First-principles data

| Formula | Symmetry | Case | Method | Remark | Calculated minimum direct band gap [eV] | experiment |
|---|---|---|---|---|---|---|
| In2GaAlO6 | R3 | - | mBJ | - | 4.160 | - |
| LaYAl2O6 | No. 155 | (0001) biaxial strain, ε = +1.2% | HSE06@PBE | - | 6.755 | - |
| rhombohedral barium titanium oxide | - | - | GW (G0W0 from LDA) | - | 4.324 | BaTiO3 (tetragonal, P4mm): smallest direct gap 3.05 eV (single crystal, 298 K, from k^2 extrapolation, optical absorption edge) |
| Cd3SSeTe | No. 44 | - | HSE06@PBE | - | 1.149 | - |
| Ag2AsO3F | No. 15 | - | PBEsol | doubtful: the gap is so narrow that the bands may be crossed or inverted | 0.038 | - |
| zinc-blende copper monochloride | - | - | GW (G0W0 from PBE) | - | 1.330 | band gap 3.4 eV |
| ordered InP0.5As0.5 | No. 31 | +1.5% shear deformation between [010] and [001] | HSE06 | - | 0.906 | - |
| SrAl2ZrO6 | No. 121 | - | LDA | - | 2.844 | - |
| cubic barium zirconium oxide | No. 221 | - | PBEsol | - | 3.303 | smallest direct gap 5.3 eV (cubic perovskite, Γ-Γ) |
| MgS2 | No. 166 | initial space group R-3m | LDA (VWN) | - | 0.910 | - |
| BCT-zinc monoxide | - | 6 GPa | HSE06@PBE | - | 2.711 | ZnO (hexagonal, P63mc) at ambient pressure: band gap 3.3 eV |
| β-lithium orthophosphate | - | (100) biaxial strain, ε = +0.75% | HSE06@PBE | - | 7.710 | unstrained Li3PO4 (γ, Pnma): band gap 8.0 eV (single crystal) |
| sodium iodide (NaI) | No. 225 | (110) biaxial strain, ε = +2.4% | GW (G0W0 from LDA) | - | 5.489 | unstrained NaI (rock salt, Fm-3m): band gap 5.9 eV (mostly low-temperature values) |
| lanthanum yttriate (LaYO3) | No. 164 | (0001) biaxial strain, ε = -0.8% | HSE06@PBE | - | 5.732 | - |
| Pb2TiSnO6 | No. 123 | - | HSE06 | - | 3.475 | - |
| cesium strontium chloride (CsSrCl3) | No. 8 | uniaxially strained by -0.75% along [100] | optB88-vdW | doubtful | 5.202 | - |
| GeSiO4 | C2/c | - | PBEsol | - | 4.115 | - |
| CsTe2O6 | No. 166 | - | LDA | - | 0.345 | band gap 1.36 eV (powder, diffuse reflectance) |
| gamma-anhydrous calcium sulfate | No. 180 | - | LDA | - | 6.089 | - |
| CsTlTiF6 | No. 156 | uniaxially strained by -1% along [11-20] | PBEsol | - | 4.161 | - |
| HfSiO4 | P21 | -1% biaxial strain in the (001) plane | PBEsol | - | 4.791 | - |
| ordered Cd0.5Zn0.5Te | No. 115 | uniaxially strained by -1% along [100] | PBEsol | - | 0.795 | - |
| W2MoSi6 | No. 21 | (100) biaxial strain, ε = +1.6% | r2SCANh | - | 1.080 | - |
| Y2ScInN4 | No. 166 | (10-10) biaxial strain, ε = +3% | r2SCAN | - | 1.809 | - |